Task: estimate the hybrid DFT (HSE06) result for Cs1 F4 Tl1 Zn1 (I4mm) (+3% [001] uniaxial strain).
Answer: theoretical minimum direct energy gap 5.647 eV

Task: estimate the DFT (r2SCAN) result for Al2 In2 P1 Sb3 (Pmm2).
Answer: theoretical minimum direct energy gap 0.776 eV

Q: What does vdW-DF-cx give for Cs2KNaOI2 (Immm) (+2.4% biaxial strain in the (001) plane, other dimensions held)?
A: The theoretical minimum direct energy gap is 1.528 eV.

Q: What does PBEsol+D3(BJ)+U+SOC give for Cd1 Te6 Zn5 (P31m)?
A: The theoretical minimum direct energy gap is 0.893 eV.

Task: estimate the LDA (VWN) result for ilmenite-type ZnGeO3 (R-3) (+3% biaxial strain in the (11-20) plane).
Answer: theoretical minimum direct energy gap 2.271 eV

Task: estimate the GW (G0W0@HSE06) result for Sr3La2O5Te (P4/mmm).
Answer: theoretical minimum direct energy gap 2.534 eV and median energy of optical transitions 7.626 eV

Task: estimate the DFT (r2SCAN) result for As2 Ca3 P1 (P-62m) (+1.5% [0001] uniaxial strain) (remark: doubtful: the gap is so narrow that the bands may be crossed or inverted).
Answer: theoretical minimum direct energy gap 1.206 eV

Q: What does RS-DDH give for Mg2 O7 Sr1 Ti2 (Imm2) (-3% strain along [100], no Poisson relaxation)?
A: The theoretical minimum direct energy gap is 5.135 eV.

Q: What does GW (G0W0@HSE06) give for Cd1 O5 Zn4 (I-4m2)?
A: The theoretical minimum direct energy gap is 2.273 eV.

Task: estimate the WC result for YAlO3 (Pnma).
Answer: theoretical minimum direct energy gap 5.586 eV

Task: estimate the PBEsol+D3(BJ) result for Mg2 O6 Sr1 Te1 (R-3).
Answer: theoretical minimum direct energy gap 3.497 eV

Task: estimate the hybrid DFT (HSE06) result for Al1 Ge1 Na1 O4 (I-4).
Answer: theoretical minimum direct energy gap 6.156 eV

Task: estimate the hybrid DFT (HSE06) result for Cu2 Se3 Si1 (Imm2) (at 0.5 GPa) (remark: doubtful).
Answer: theoretical minimum direct energy gap 0.670 eV

Task: estimate the B3LYP result for Mg1 Na1 O2 Rb1 (C2/c) (biaxially strained by +1.5% in the (001) plane).
Answer: theoretical minimum direct energy gap 4.404 eV, total energy per atom referenced to zero strain 1.943 meV atom⁻¹ and mean in-plane stress σ∥ (positive = tensile) 1.358 GPa

Q: What does hybrid DFT (HSE06) give for vacancy-ordered double perovskite Rb2TeBr6 (Fm-3m)?
A: The theoretical minimum direct energy gap is 2.946 eV.

Task: estimate the MS-PBEl result for O2 Sc2 Se1 (P-3m1) (-3% strain along [0001], no Poisson relaxation).
Answer: theoretical minimum direct energy gap 2.572 eV

Task: estimate the HISS result for Hf1 Mg1 O6 Sc2 (R-3).
Answer: theoretical minimum direct energy gap 7.412 eV

Q: What does PBEsol+D3 give for Ga2 S2 Se1 (Imm2)?
A: The theoretical minimum direct energy gap is 0.750 eV.

Task: estimate the hybrid DFT (HSE06) result for Ga1 Ge1 S1 (R-3m).
Answer: theoretical minimum direct energy gap 0.717 eV

Q: What does DSH give for Al4 Ge1 O8 (C2/m) (-1% [100] uniaxial strain)?
A: The theoretical minimum direct energy gap is 8.091 eV.

Q: What does DFT (r2SCAN) give for Hg4 Pb2 S3 Se3 (P1) (under biaxial strain of +3% in the (001) plane, other dimensions fixed)?
A: The theoretical minimum direct energy gap is 1.534 eV.

Q: What does hybrid DFT (HSE06) give for Br1 H1 O1 Rb2 (P2_1/m) (+1% [001] uniaxial strain)?
A: The theoretical minimum direct energy gap is 4.981 eV.

Q: What does DFT (PBEsol) give for yttrium orthoniobate (P2/c) (at 2.5 GPa)?
A: The theoretical minimum direct energy gap is 3.749 eV.
Experimentally, YNbO4 (C2/c) at ambient pressure has an optical gap of 4.3 eV (luminescence excitation spectrum).

Q: What does HSEsol give for InGaS2 (Cm)?
A: The theoretical minimum direct energy gap is 2.523 eV.

Q: What does evGW@r2SCAN give for Al5 N6 Sc1 (P-4m2) (biaxially strained by +0.8% in the (110) plane)?
A: The theoretical minimum direct energy gap is 4.634 eV.

Task: estimate the GW (G0W0@PBEsol) result for tungsten(IV) sulfide (P6_3/mmc) (using the WSe2 cell parameters).
Answer: theoretical minimum direct energy gap 1.845 eV
When WS2 (P63/mmc) is measured, the smallest direct gap is 1.97 eV (roughly, as the A exciton's energy, at an unstated temperature, by spectroscopic ellipsometry, on exfoliated multilayer flakes).

Q: What does hybrid DFT (HSE06) give for As4 B3 In1 (P-4m2) (remark: doubtful)?
A: The theoretical minimum direct energy gap is 0.651 eV.

Task: estimate the HSE06+D3(BJ) result for Br4 C6 O6 Ru2 (C2/m) (at 1 GPa).
Answer: theoretical minimum direct energy gap 3.536 eV

Q: What does hybrid DFT (HSE06) give for lutetium orthoniobate (P2_1/c)?
A: The theoretical minimum direct energy gap is 3.564 eV.

Task: estimate the DFT (PBEsol) result for Cl4 Rb1 S1 Ta1 (C2) (biaxially strained by -1% in the (010) plane).
Answer: theoretical minimum direct energy gap 2.454 eV

Q: What does TPSS give for Ba2 Ca1 S4 Sr1 (P2/m)?
A: The theoretical minimum direct energy gap is 2.304 eV.

Q: What does DD-r2SCANH give for magnesium carbodiimide (R-3m)?
A: The theoretical minimum direct energy gap is 7.240 eV.